Calculated properties

Task: estimate the r²SCAN result for V2MoPd [P4/nmm].
Answer: ρ(300 K) 22.0 uOhm cm

Task: estimate the HSE12s result for Sc2O2ClI [P4mm].
Answer: theoretical bandgap energy 3.18 eV

Task: estimate the LDA result for Al5PN2Sb2 [Imm2].
Answer: ΔEf -0.48 eV atom⁻¹

Q: What does GGA-PBEsol give for Hf5Al [Cmmm]?
A: The bulk modulus K is 113 GPa.

Task: estimate the r²SCAN result for Sc4In2AlN7 [R3m] (remark: doubtful).
Answer: lattice thermal conductivity parallel to c (300 K) 6.656 W m-1 K-1

Q: What does LDA give for CaCdAg4 [F-43m]?
A: The mean atomic volume is 18.9 Å3/atom.

Q: What does GGA-PBEsol give for NaCuS [P-6m2]?
A: The ΔEf is -0.67 eV atom⁻¹.

Task: estimate the HSE06 result for CdSnSiO5 [C2/c].
Answer: theoretical bandgap energy 4.18 eV

Task: estimate the HISS result for TiAu2 [I4/mmm].
Answer: lowest zone-center optical phonon frequency (negative if imaginary) 112.7 cm⁻¹

Task: estimate the GGA-PBEsol result for Sr2AgAl [P4/mmm].
Answer: elastic stiffness constant C33 41.91 GPa, elastic stiffness constant C44 25.63 GPa, intraband plasma frequency ωp (isotropic average) 4.212 eV, ħω_p,ab 4.319 eV, Drude ħω_p (c-axis component) 3.989 eV and mean ρ0 × λ over crystal directions 15.37 10⁻¹⁶ Ω m²

Experimentally, Ag2GeS3 (Cmc21) has a volume of 22.06 Å³/atom (diffraction).
Q: What does GGA-PBEsol give for Ag2GeS3 [Cmc2_1]?
A: The mean atomic volume is 21.6 Å3/atom.

Q: What does r²SCAN give for Co6Zn3Si2Ge [Cmmm] (-1% biaxial strain in the (001) plane)?
A: The mean atomic volume is 11.0 Å3/atom.

Task: estimate the HSE06 result for LiYAuTl [F-43m] (remark: doubtful: the gap is so narrow that the bands may be crossed or inverted).
Answer: theoretical bandgap energy 0.12 eV

Task: estimate the GGA-PBEsol result for Na2TlNbO4 [I-42m] (-3% biaxial strain in the (001) plane).
Answer: lowest zone-center optical phonon frequency (negative if imaginary) 42.29 cm⁻¹, relative permittivity εr (electronic contribution, averaged over directions) 3.884, directionally averaged long-wavelength refractive index 1.971 and signed birefringence (nε − nω) -0.105

Task: estimate the GGA-PBEsol result for RbMgBi [P4/nmm] (-1.5% biaxial strain in the (110) plane).
Answer: theoretical bandgap energy 0.41 eV

Task: estimate the r²SCAN result for KMgCuSe2 [P2/c] (at 4 GPa).
Answer: mean atomic volume 22.9 Å3/atom

Task: estimate the GGA-PBEsol result for SrAg2Te2 [P-3m1].
Answer: lowest zone-center optical phonon frequency (negative if imaginary) 32.16 cm⁻¹

Experimentally, Sr2SiO4 (phase not stated) has a formation enthalpy of -2270.5 kJ/mol, or -3.3617 eV/atom (298 K).
Task: estimate the SevenNet-l3i5 (machine-learned potential) result for Sr2SiO4 [I4/mmm].
Answer: ΔEf -2.78 eV atom⁻¹

Task: estimate the GGA-PBEsol result for Ge2Nb2O7 [C2/m].
Answer: theoretical bandgap energy 1.40 eV

Task: estimate the r²SCAN result for Ag2IrNiCu2Al2 [P-4m2].
Answer: volumetric mass density 9.822 g cm⁻³, mean nearest-neighbour distance 2.606 Å, lattice constant a 3.902 Å, c-axis length 7.193 Å and avg. NN distance at the Ag site (14 neighbors) 2.820 Å

Q: What does HSE06+D3(BJ) give for Zr3TiS8 [R-3m] (at 2 GPa)?
A: The theoretical minimum direct band gap is 0.982 eV.

Task: estimate the r²SCAN result for CaMgLuWO6 [Cm].
Answer: mean atomic volume 12.2 Å3/atom

Task: estimate the LDA result for Au4In2Sn3BiSb2 [I-42m] (remark: doubtful: it includes the strain energy of another functional's geometry).
Answer: mixing energy relative to Au2InSn2Sb and Au2InBi2Sb in the P-4m2 structure -1.775 meV/atom

Q: What does HSE12s give for In5Zn [C2/m] (remark: doubtful: it relaxed to a cell whose proportions differ from the given one's by over 8%)?
A: The theoretical bandgap energy is 0.00 eV.

Q: What does HSE06 give for TiWAu [P-3m1]?
A: The ΔEf is -0.02 eV atom⁻¹.

Q: What does GGA-PBEsol give for TaNbMo10 [C2/m]?
A: The mean atomic volume is 15.7 Å3/atom.

Task: estimate the r²SCAN result for CaIr2O6 [P-31m] (on the lattice of BaIr2O6).
Answer: mean nearest-neighbour distance 2.066 Å and avg. NN distance at the Ca site (6 neighbors) 2.600 Å

Q: What does r2SCAN+D3(BJ) give for BaIn2Ga2 [I4/mmm] (+1.2% biaxial strain in the (110) plane)?
A: The density of electronic states g(E) within roughly 0.2 eV on either side of the Fermi level is 0.228 states/eV per atom.

Q: What does TM give for Mg4CdS5 [R3m]?
A: The harmonic mean of the directional hole effective masses is 0.654 m_e.

Q: What does PET-MAD-S 1.6 (machine-learned potential) give for HfNbN2 [Pmm2]?
A: The GH is 195.3 GPa, the E_VRH is 469.6 GPa, the Poisson's ratio νH in the Hill approximation is 0.202, the polycrystalline P-wave velocity is 6.904 km s⁻¹, the transverse acoustic velocity vT in polycrystalline form is 4.219 km s⁻¹ and the elastic Debye temperature θD is 617.6 K.

Q: What does LDA give for AlCoCuNi [Pmmm]?
A: The density of electronic states g(E) within roughly 0.2 eV on either side of the Fermi level is 0.825 states/eV per atom, the average band velocity magnitude at EF is 2.337 10⁵ m/s, the spin polarisation near the Fermi level is -44.86 % and the largest local magnetic moment (spin contribution) is 0.590 Bohr magnetons.

Q: What does HSE06 give for MgGaP [P4/nmm] (remark: without LO-TO splitting)?
A: The highest optical phonon frequency at Γ is 361 cm⁻¹.